Calculated properties

Crystal, Space group, Case, Method, Remark, Result, experimental value
SnHg2TeSSe, "P21, #4", -, WC, -, effective mass of electrons 0.37 m0, -
Zn3MoO6, R3, -, AM05, -, calculated direct band gap 1.784 eV, -
L12 MnPd3, "Pm-3m, #221", -, r²SCAN, -, DOS within ~0.2 eV of EF 0.780 states/eV per atom; ⟨vF⟩ 3.986 10⁵ m/s; degree of spin polarisation around EF -35.04 %; largest local magnetic moment (spin contribution) 4.263 μB, "MnPd3 (tetragonal, I4/mmm): ordered moment = 4.1 μB (for Mn, 77 K)"
ordered Mg0.25Hg0.25Zn0.5S, "R3m, #160", under biaxial strain of +1.2% in the (0001) plane, LDA, -, calculated direct band gap 0.793 eV, -
Cd2Mg3ZnTe6, "P1, #1", -, HSE06, -, calculated energy gap 2.38 eV, -
CuGeAs2, I-42d, -, r²SCAN, -, volume per atom 21.2 Å3/atom, -
Sr2PtH4, "I4/mmm, #139", -, r²SCAN, -, volume per atom 14.7 Å3/atom, -
Li2CdSiSeS2Te, "P1, #1", -, r²SCAN, -, average bond length from S to its 4 closest atoms 2.400 angstrom, -
ordered Zn0.75Hg0.25S0.75Te0.25, "Pmm2, #25", at the lattice parameters of Cd3HgS3Te, PBEsol+D3(BJ), -, DOS within ~0.2 eV of EF 0.056 states/eV per atom, -
Zr4CdGa, "I422, #97", uniaxially strained by +1% along [110], r²SCAN, without LO-TO splitting, highest optical phonon frequency at Γ 251 cm^-1, -
La2NiZn, "Amm2, #38", under biaxial strain of -1.5% in the (001) plane, AM05, -, volume per atom 23.2 Å3/atom, -
ordered Mg0.25Hg0.25Zn0.5Te, "I-42m, #121", -, SevenNet-0 (machine-learned potential), -, E_form -0.51 eV/atom, -
CaZnAl, "P-62m, #189", -, HSE06, -, E_form -0.26 eV/atom, -
CuAu-ordered CuInS2, "P-4m2, #115", under biaxial strain of -1.5% in the (110) plane, SevenNet-l3i5+D3(BJ) (machine-learned potential), -, volume per atom 20.7 Å3/atom, unstrained CuInS2 (I-42d): volume = 21.20 Å³/atom (diffraction)
ordered Sr0.5Ca1.5GeO4, "Pm, #6", -, PBEsol, -, E_form -2.51 eV/atom, -
Ni4N, "Pm-3m, #221", "biaxially strained by -2.4% in the (001) plane, cell otherwise fixed", PBEsol, -, magnetic moment per atom 0.24 μB/atom, -
Al2B2P3As, P3m1, -, BEEF-vdW, -, volume per atom 16.7 Å3/atom, -
ZrTiCu, Imma, -, PBEsol, -, compression modulus 122 GPa, -
Rb4PdPtSe4, "C2/m, #12", -, PBEsol, -, compression modulus 30 GPa, -
BeAg2SnSe4, "I-42m, #121", -, PET-OMat-S (machine-learned potential), -, Hill shear modulus 17.17 GPa; modulus of elasticity (Hill average) 46.26 GPa; C11 61.02 GPa; C12 43.85 GPa; C13 42.68 GPa; C33 74.20 GPa, -
LuTlTe2, "R-3m, #166", -, PET-OMAD-S (machine-learned potential), -, C44 28.31 GPa; Poisson's ratio (Voigt–Reuss–Hill average) 0.284; longitudinal wave speed cL in a polycrystal 2.606 km/s; isotropic aggregate VS 1.432 km/s; Debye temperature from elastic constants 150.1 K, -
Ba2SiF8, "C2/m, #12", -, DD-PBE0, -, calculated direct band gap 11.82 eV, -
Hf4O2AsTe, "P-6m2, #187", -, optB88-vdW, -, DOS within ~0.2 eV of EF 0.587 states/eV per atom, -
ordered SrCaMgAs0.5P1.5, "Cm, #8", shear strain of +0.75% between the [001] and [010] directions, PBEsol, -, calculated energy gap 0.90 eV, -
H3SBr, R3m, -1.5% uniaxial strain along [1-100], rVV10, without LO-TO splitting, highest optical phonon frequency at Γ 2125 cm^-1, -
Zn5S3Te2, I-4m2, -, PBEsol, -, calculated direct band gap 1.055 eV, -
ordered HgS0.25Se0.5Te0.25, "Pmm2, #25", -, MACE-MPA-0 (machine-learned potential), -, Hill shear modulus 13.64 GPa; modulus of elasticity (Hill average) 36.72 GPa; Poisson's ratio (Voigt–Reuss–Hill average) 0.346; longitudinal wave speed cL in a polycrystal 2.804 km/s; isotropic aggregate VS 1.360 km/s; Debye temperature from elastic constants 144.0 K, -
beta-Y2Si2O7, C2/m, -, RS-DDH, -, calculated energy gap 7.81 eV, -
HfNb3O6, "R-3, #148", -, HSE06, -, E_form -2.79 eV/atom, -
AgZnSbO4, "I-4, #82", at the lattice parameters of AgZnAsO4, r²SCAN, -, avg. NN distance rNN 1.943 angstrom; mean bond length between the Sb site and its 4 nearest neighbours 1.875 angstrom, -
LaOsSi3, "I4mm, #107", -, HSE06, -, E_form -0.71 eV/atom, -
ScMoN3, Cmcm, -, r²SCAN, -, hole effective mass mh* harmonically averaged over directions 0.598 m0, -